Computed values

At the GGA-PBEsol level, intermetallic NiAuSn$_8$ [No. 21] (+2.4% biaxial strain in the (100) plane) shows a volume of 24 Å³ per atom.
According to PET-OMAD-S (machine-learned potential), ordered CdS$_{0.5}$Se$_{0.5}$ [No. 123] has a volume of 21 Å³ per atom.
According to GGA-PBEsol, intermetallic Ni$_3$Al$_4$ [No. 12] (-2% uniaxial strain along [010]) has a volume of 14 Å³ per atom.
According to GFN1-xTB (tight binding), ordered Si$_{0.5}$Ge$_{0.5}$ [No. 194] has a volume of 19 Å³ per atom.
According to GFN1-xTB (tight binding), spinel magnesium gallate (-2% biaxial strain in the (001) plane) has a volume of 11 Å³ per atom.
According to GFN1-xTB (tight binding), Co$_2$PtNiSi$_4$ (cobalt platinum nickel silicide) [No. 6] (+1.2% uniaxial strain along [010]) (remark: doubtful: it relaxed to a cell whose proportions differ from the given one's by over 8%) has a volume of 14 Å³ per atom.
At the r²SCAN level, cubic perovskite potassium lead tribromide shows a volume of 41 Å³ per atom.
As measured, CuSO4 (Pnma) has a volume of 11.30 Å³/atom (diffraction). According to GGA-PBEsol, chalcocyanite (copper(II) sulfate) has a volume of 11 Å³ per atom.
At the r2SCAN+D3(BJ)-ATM level, ordered W$_{0.5}$Mo$_{0.5}$SSe [No. 187] (+1.5% uniaxial strain along [1-100]) shows a volume of 20 Å³ per atom.
According to GGA-PBE, ordered Cd$_{0.5}$Hg$_{0.5}$Se$_{0.5}$Te$_{0.5}$ [No. 25] has a volume of 33 Å³ per atom.
Experimentally, FeNi (P4/mmm) has a volume of 11.49 Å³/atom (diffraction). According to EAM (force field), L10 FeNi [No. 123] has a volume of 10 Å³ per atom.
According to GGA-PBEsol, Ga$_3$PBiSb [No. 156] has a volume of 27 Å³ per atom.